First-principles data

With r2SCAN, we obtain for ThTe4 [P4/mcc, tetragonal] a plasmonic FOM (−Re ε/Im ε) at 633 nm of 0.00, a reflectivity R(λ = 633 nm) of 41 % and a light transmittance τ_v of a layer of thickness 10 nm under daylight illumination of 26 %.

Calculations on TiBa3S5 [I4/mcm, tetragonal] with r2SCAN+rVV10 yield a calculated bandgap energy of 1.66 eV.

Calculations on ZrTc2 [Fd-3m] with PBEsol yield an Allen–Dynes logarithmic average frequency of 13.5 meV, a clean-limit London penetration depth of 61 nm, a ξ_0 (clean limit) of 8 nm, a superconducting gap variation over the Fermi surface of 30 %, a λ × mean-squared phonon energy of 412 meV² and a thermodynamic critical field μ₀H_c(T = 0 K) of 437 mT.

Calculations on Ruddlesden–Popper Sr3Ti2O7 [I4/mmm] with HSE06 yield a calculated bandgap energy of 3.44 eV. In experiments on it, the band gap is 3.44 eV (powder, 295 K, diffuse reflectance).

With HSE06, we obtain for RbInAl2Te4 [I422] a calculated smallest direct band-gap energy E_g,dir of 2.74 eV.

With r2SCAN, we obtain for HfNa2F6 [C2/c, monoclinic] a static ε_r of 12.4.

Calculations on KCdF3 [P4/mbm] with r2SCAN yield a volumetric mass density of 4.26 g/cc, a formation energy with respect to competing phases of 6 meV/atom and a cohesive energy of 3.61 eV atom⁻¹.

With r2SCAN, we obtain for KBr3 [Pnma] a volumetric mass density of 3.48 g/cc, a formation energy with respect to competing phases of -32 meV/atom and a cohesive energy of 2.25 eV atom⁻¹.

With vdW-DF-cx, we obtain for AuCl [P42/ncm] a net spin moment of 0.00 μ_B/atom.

With r2SCAN, we obtain for RuNiLi2As2 [Pmc2_1, orthorhombic] a formation energy of -0.55 eV atom⁻¹.

Calculations on P2O3S2 [P321, trigonal] with r2SCAN+rVV10 yield a net spin moment of 0.00 μ_B/atom.

With r2SCAN+D4, we obtain for 2H-MoSe2 [P6_3/mmc, hexagonal] a volumetric mass density of 6.13 g/cc and a formation energy with respect to competing phases of 22 meV/atom. As measured, it has a density of 6.9 g/cm³ (2H).